{"compound": "TaNbN2", "space_group": "P3m1", "method": "r²SCAN", "cell length a [Å]": 2.962, "c-axis lattice parameter [Å]": 16.82, "D_calc [g/cm3]": 11.77, "average nearest-neighbor distance [Å]": 2.207}
{"compound": "In3GaTeSe3", "space_group": "P3m1", "system": "-3.6% uniaxial strain along [1-100]", "method": "PBE+D3(BJ)", "cell length a [Å]": 3.947, "c-axis lattice parameter [Å]": 16.75, "D_calc [g/cm3]": 5.593, "average nearest-neighbor distance [Å]": 2.628, "shortest bond length from In to its first coordination sphere [Å]": 2.618, "largest In–ligand distance in the first coordination shell [Å]": 2.799}
{"compound": "IrWO5", "space_group": "Amm2", "system": "+0.8% biaxial strain in the (001) plane", "method": "r²SCAN", "cell length a [Å]": 3.810, "cell length b [Å]": 3.962, "c-axis lattice parameter [Å]": 12.36, "D_calc [g/cm3]": 8.120, "average nearest-neighbor distance [Å]": 1.904, "shortest bond length from O to its first coordination sphere [Å]": 1.786}
{"compound": "wurtzite lithium fluoride", "space_group": "P6_3mc", "system": "-1% biaxial strain in the (0001) plane", "method": "GGA-PBEsol", "cell length a [Å]": 3.066, "c-axis lattice parameter [Å]": 4.862, "D_calc [g/cm3]": 2.176, "average nearest-neighbor distance [Å]": 1.857, "shortest bond length from Li to its first coordination sphere [Å]": 1.857, "largest Li–ligand distance in the first coordination shell [Å]": 1.870, "measured": "unstrained LiF (rock-salt, Fm-3m): density = 2.6 g/cm³"}
{"compound": "Mg2SSe", "space_group": "P3m1", "method": "GGA-PBEsol", "cell length a [Å]": 4.121, "c-axis lattice parameter [Å]": 6.607, "D_calc [g/cm3]": 2.728, "average nearest-neighbor distance [Å]": 2.478}
{"compound": "clausthalite (lead selenide)", "method": "GGA-PBEsol", "cell length a [Å]": 6.094, "D_calc [g/cm3]": 8.398, "average nearest-neighbor distance [Å]": 3.047, "measured": "a = 6.124 Å (298 K), density = 8.3 g/cm³"}
{"compound": "Mo4SSe3Te4", "space_group": "P3m1", "method": "PBE+D3(BJ)", "cell length a [Å]": 3.362, "c-axis lattice parameter [Å]": 26.24, "D_calc [g/cm3]": 7.517, "average nearest-neighbor distance [Å]": 2.587, "shortest bond length from Se to its first coordination sphere [Å]": 2.535, "largest Se–ligand distance in the first coordination shell [Å]": 2.544}
{"compound": "hafnia", "space_group": "Pca2_1", "method": "GGA-PBE", "cell length a [Å]": 5.268, "cell length b [Å]": 5.048, "c-axis lattice parameter [Å]": 5.079, "D_calc [g/cm3]": 10.35, "average nearest-neighbor distance [Å]": 2.068, "closest interatomic contact involving hafnium [Å]": 2.039, "measured": "HfO2 (phase not stated): density = 10.2 g/cm³"}
{"compound": "InGaAsSb", "space_group": "R3m", "system": "+1.5% uniaxial strain along [11-20]", "method": "GGA-PBEsol", "cell length a [Å]": 4.313, "c-axis lattice parameter [Å]": 21.06, "D_calc [g/cm3]": 5.541, "average nearest-neighbor distance [Å]": 2.548, "shortest bond length from Sb to its first coordination sphere [Å]": 2.644, "largest Sb–ligand distance in the first coordination shell [Å]": 2.823}
{"compound": "MgZnO2", "space_group": "P-4m2", "method": "GGA-PBEsol", "cell length a [Å]": 3.249, "c-axis lattice parameter [Å]": 4.481, "D_calc [g/cm3]": 4.272, "average nearest-neighbor distance [Å]": 1.970}
{"compound": "zinc metasilicate", "space_group": "C2/m", "system": "-1.5% uniaxial strain along [010]", "method": "GGA-PBEsol", "cell length a [Å]": 12.27, "cell length b [Å]": 2.776, "c-axis lattice parameter [Å]": 5.716, "D_calc [g/cm3]": 5.002, "average nearest-neighbor distance [Å]": 1.766, "shortest bond length from Zn to its first coordination sphere [Å]": 1.896, "measured": "unstrained ZnSiO3 (amorphous): density = 3.86 g/cm³ (glass)"}
{"compound": "Co2Ni5Al7", "space_group": "P2/m", "system": "+1.2% biaxial strain in the (010) plane", "method": "DFT-LDA", "cell length a [Å]": 6.418, "cell length b [Å]": 2.764, "c-axis lattice parameter [Å]": 9.109, "D_calc [g/cm3]": 6.234, "average nearest-neighbor distance [Å]": 2.449, "shortest bond length from Al to its first coordination sphere [Å]": 2.437}
{"compound": "BaAl2ZrO6", "space_group": "P4/mmm", "method": "GGA-PBEsol", "cell length a [Å]": 3.742, "c-axis lattice parameter [Å]": 7.463, "D_calc [g/cm3]": 6.014, "average nearest-neighbor distance [Å]": 1.998}
{"compound": "SiGe3", "space_group": "P-6m2", "method": "GGA-PBEsol", "cell length a [Å]": 3.966, "c-axis lattice parameter [Å]": 13.02, "D_calc [g/cm3]": 4.608, "average nearest-neighbor distance [Å]": 2.418, "shortest bond length from Ge to its first coordination sphere [Å]": 2.422, "largest Ge–ligand distance in the first coordination shell [Å]": 2.472}
{"compound": "HfV2O6", "space_group": "C222", "system": "-1% biaxial strain in the (100) plane", "method": "GGA-PBE", "cell length a [Å]": 5.726, "cell length b [Å]": 10.18, "c-axis lattice parameter [Å]": 6.347, "D_calc [g/cm3]": 3.377, "average nearest-neighbor distance [Å]": 1.798, "shortest bond length from O to its first coordination sphere [Å]": 1.777}
{"compound": "GaAl2Sb3", "space_group": "I-4m2", "system": "-0.5% uniaxial strain along [001]", "method": "GGA-PBEsol", "cell length a [Å]": 4.363, "c-axis lattice parameter [Å]": 18.31, "D_calc [g/cm3]": 4.660, "average nearest-neighbor distance [Å]": 2.660, "shortest bond length from Al to its first coordination sphere [Å]": 2.665, "largest Al–ligand distance in the first coordination shell [Å]": 2.667}
{"compound": "Ba2TiPbO6", "space_group": "Amm2", "method": "GGA-PBEsol", "cell length a [Å]": 8.143, "cell length b [Å]": 5.939, "c-axis lattice parameter [Å]": 6.005, "D_calc [g/cm3]": 7.155, "average nearest-neighbor distance [Å]": 2.128, "shortest bond length from Pb to its first coordination sphere [Å]": 2.104}
{"compound": "Na2FeS2O6", "space_group": "C2/m", "method": "PBE+U", "cell length a [Å]": 9.309, "cell length b [Å]": 5.314, "c-axis lattice parameter [Å]": 6.825, "β angle of the conventional unit cell [deg]": 123.1}
{"compound": "Zr3Ti2O10", "space_group": "I4/mmm", "system": "at 3 GPa", "method": "GGA-PBE", "cell length a [Å]": 3.530, "c-axis lattice parameter [Å]": 24.98, "D_calc [g/cm3]": 5.647, "average nearest-neighbor distance [Å]": 2.149, "shortest bond length from Zr to its first coordination sphere [Å]": 2.182, "largest Zr–ligand distance in the first coordination shell [Å]": 2.184}
{"compound": "SnSiO4", "space_group": "Pc", "system": "-2% biaxial strain in the (001) plane", "method": "r²SCAN", "cell length a [Å]": 5.405, "cell length b [Å]": 7.852, "c-axis lattice parameter [Å]": 4.289, "D_calc [g/cm3]": 3.847, "average nearest-neighbor distance [Å]": 1.728, "shortest bond length from Sn to its first coordination sphere [Å]": 1.917}
{"compound": "Nb2W2SSe7", "space_group": "Pm", "system": "-1% biaxial strain in the (001) plane", "method": "PBE+D3(BJ)", "cell length a [Å]": 5.719, "cell length b [Å]": 3.306, "c-axis lattice parameter [Å]": 12.58, "D_calc [g/cm3]": 7.945, "average nearest-neighbor distance [Å]": 2.509, "shortest bond length from Se to its first coordination sphere [Å]": 2.528}
{"compound": "Na2NbOsO6", "space_group": "R-3", "method": "GGA-PBEsol", "cell length a [Å]": 5.464, "c-axis lattice parameter [Å]": 13.41, "D_calc [g/cm3]": 6.106, "average nearest-neighbor distance [Å]": 2.045}
{"compound": "Ge2Bi2Te5", "space_group": "R3m", "system": "-1% biaxial strain in the (0001) plane", "method": "rev-vdW-DF2", "cell length a [Å]": 4.245, "c-axis lattice parameter [Å]": 54.42, "D_calc [g/cm3]": 7.047, "average nearest-neighbor distance [Å]": 2.979, "shortest bond length from Te to its first coordination sphere [Å]": 2.834, "largest Te–ligand distance in the first coordination shell [Å]": 3.283, "measured": "unstrained Ge2Bi2Te5 (trigonal, P-3m1): density = 7.244 g/cm³ (calculated from lattice parameters)"}
{"compound": "Pt2GeSi", "space_group": "Pmc21", "system": "+1% biaxial strain in the (001) plane", "method": "GGA-PBEsol", "cell length a [Å]": 3.688, "cell length b [Å]": 6.091, "c-axis lattice parameter [Å]": 5.607, "D_calc [g/cm3]": 12.94, "average nearest-neighbor distance [Å]": 2.442, "shortest bond length from Si to its first coordination sphere [Å]": 2.399}
{"compound": "cadmium selenide", "space_group": "Fm-3m", "method": "GGA-PBE", "cell length a [Å]": 5.748, "D_calc [g/cm3]": 6.695, "average nearest-neighbor distance [Å]": 2.874, "measured": "CdSe (P63mc): density = 5.74 g/cm³ (300 K)"}
{"compound": "γ-TeO2", "space_group": "P212121", "system": "+0.8% uniaxial strain along [100]", "method": "GGA-PBE", "cell length a [Å]": 4.512, "cell length b [Å]": 5.111, "c-axis lattice parameter [Å]": 8.811, "D_calc [g/cm3]": 5.218, "average nearest-neighbor distance [Å]": 1.899, "shortest bond length from Te to its first coordination sphere [Å]": 1.882, "measured": "TeO2 (P212121): a = 4.343 Å (single crystal, 296 K, single-crystal X-ray diffraction, on the paper's own axes); unstrained TeO2 (phase not stated): density = 5.91 g/cm³ (one of two forms listed, form not named)"}
{"compound": "Ti6GaSb", "space_group": "P-6m2", "system": "at 5 GPa", "method": "r²SCAN", "cell length a [Å]": 5.712, "c-axis lattice parameter [Å]": 4.634, "D_calc [g/cm3]": 6.070, "average nearest-neighbor distance [Å]": 2.836, "shortest bond length from Sb to its first coordination sphere [Å]": 2.848, "largest Sb–ligand distance in the first coordination shell [Å]": 2.856}
{"compound": "face-centered cubic niobium", "method": "GGA-PBE", "cell length a [Å]": 4.211, "D_calc [g/cm3]": 8.264, "average nearest-neighbor distance [Å]": 2.978, "measured": "Nb (cubic, Im-3m): density = 8.57 g/cm³ (298 K)"}
{"compound": "lead(II) bromide", "space_group": "Cmce", "method": "rev-vdW-DF2", "cell length a [Å]": 4.448, "cell length b [Å]": 7.521, "c-axis lattice parameter [Å]": 12.99, "D_calc [g/cm3]": 5.609, "average nearest-neighbor distance [Å]": 3.046, "measured": "PbBr2 (Pnma): density = 6.676 g/cm³ (273 K)"}
{"compound": "GeSi3", "space_group": "Cm", "system": "-1% biaxial strain in the (001) plane", "method": "GGA-PBEsol", "cell length a [Å]": 19.98, "cell length b [Å]": 3.851, "c-axis lattice parameter [Å]": 6.748, "D_calc [g/cm3]": 3.186, "average nearest-neighbor distance [Å]": 2.353, "shortest bond length from Si to its first coordination sphere [Å]": 2.337}
{"compound": "TiSnS4", "space_group": "P-3m1", "method": "PBE+D3(BJ)", "cell length a [Å]": 3.532, "c-axis lattice parameter [Å]": 11.38, "D_calc [g/cm3]": 3.983, "average nearest-neighbor distance [Å]": 2.498}
{"compound": "defect chalcopyrite zinc thiogallate", "method": "PBE+D3(BJ)", "cell length a [Å]": 5.264, "c-axis lattice parameter [Å]": 10.35, "D_calc [g/cm3]": 3.857, "average nearest-neighbor distance [Å]": 2.299, "closest interatomic contact involving gallium [Å]": 2.292, "measured": "a = 5.274, c = 10.44 Å (defect chalcopyrite, 298 K, structure assignment uncertain), density = 3.8 g/cm³ (defect chalcopyrite, structure assignment uncertain)"}